crystal, symmetry, system, theory, atomic volume [Å³/atom], experiment
BaMgAg2Al, F222, F222-type ordering, DFT-PBEsol, 24, -
AgIn3Sb2Se2, P-4m2, -, DFT-r2SCAN, 32, -
Ag2Cd2InGa, Pm, +1.2% equibiaxial strain in (001), r2SCAN+D3(BJ)-ATM, 20, -
TlGaSeTe, P-6m2, -, optB88-vdW, 32, -
Cr2ZrTiN4, C2/m, spins parallel, DFT-r2SCAN, 10, -
Na2LaYTe4, P2/m, -, DFT-HSE06, 33, -
Rh3Ru5, P2/m, at 4 GPa, DFT-PBEsol, 13, -
WTa5Ag2, P-4m2, -, DFT (LDA), 17, -
C12H12Br2Cl2CuN2, P-1, -1.5% equibiaxial strain in (001), HSE06+D3, 12, "unstrained C12H12Br2Cl2CuN2 (P-1): volume = 12.40 Å³/atom (111 K, diffraction)"
Cd4Pd6SnPb, C2/m, -, DFT-r2SCAN, 18, -
iron palladium (FePd), R-3m, -, MACE-MPA-0 (machine-learned potential), 14, -
boron monoselenide (BSe), P-3m1, -, DFT (LDA), 16, -